{"compound": "distrontium cuprate (Sr2CuO3)", "space_group": "Immm", "system": "uniaxial [010] strain of -1.5%", "method": "DFT (r2SCAN)", "first-shell Cu bond distance (max.) [Å]": 1.963, "average transverse strain [%]": 0.411}
{"compound": "barium hafnium niobium oxide Ba2HfNbO6", "space_group": "P4/mmm", "method": "AM05", "atomic volume [A^3/atom]": 14}
{"compound": "ordered Sn0.25Ge0.25Si0.5O2", "space_group": "Pm", "system": "under biaxial strain of -1.5% in the (100) plane", "method": "rigid-ion Morse (force field)", "atomic volume [A^3/atom]": 9}
{"compound": "cesium thallium fluoride Cs4TlF5", "space_group": "C2/m", "method": "HSE06@PBE", "calculated minimum direct band gap [eV]": 5.948}
{"compound": "In2ScAlN4", "space_group": "Pm", "method": "PET-OMat-S (machine-learned potential)", "atomic volume [A^3/atom]": 14}
{"compound": "strontium titanium oxide (SrTiO3)", "space_group": "Amm2", "lab value": "SrTiO3 (Pm-3m): formation enthalpy -1680.7 kJ/mol (298 K)", "method": "SevenNet-l3i5 (machine-learned potential)", "formation energy per atom [eV/atom]": -3.1}
{"compound": "titanium (Ti)", "space_group": "Fm-3m", "lab value": "Ti (P63/mmc): longitudinal speed of sound 6.07 km/s (polycrystal, 295 K), transverse speed of sound 3.12 km/s (at room temperature), Debye temperature 430 K (approximate value)", "method": "PET-OMat-S (machine-learned potential)", "speed of sound (longitudinal, polycrystalline) [km s⁻¹]": 5.320, "polycrystalline transverse sound velocity [km s⁻¹]": 2.724, "θD from the mean sound velocity [K]": 351.7}
{"compound": "titanium niobium aluminum carbide Ti3Nb3Al2C4", "space_group": "P-3m1", "system": "under biaxial strain of +3% in the (10-10) plane", "method": "SevenNet-l3i5 (machine-learned potential)", "strain energy Es [meV atom⁻¹]": 23.35, "mean biaxial stress (tension positive) [GPa]": 9.153}